[CHGNet 0.3.0+D3(BJ) (machine-learned potential)] Nb2O5 (P21/m): volume = 12.5 Å^3/atom; vs experiment: Nb2O5 (C2/c): volume 11.91 Å³/atom (diffraction)
[optB88-vdW] monoclinic ScLiN2I2 (P2_1/c, monoclinic): volume = 28.2 Å^3/atom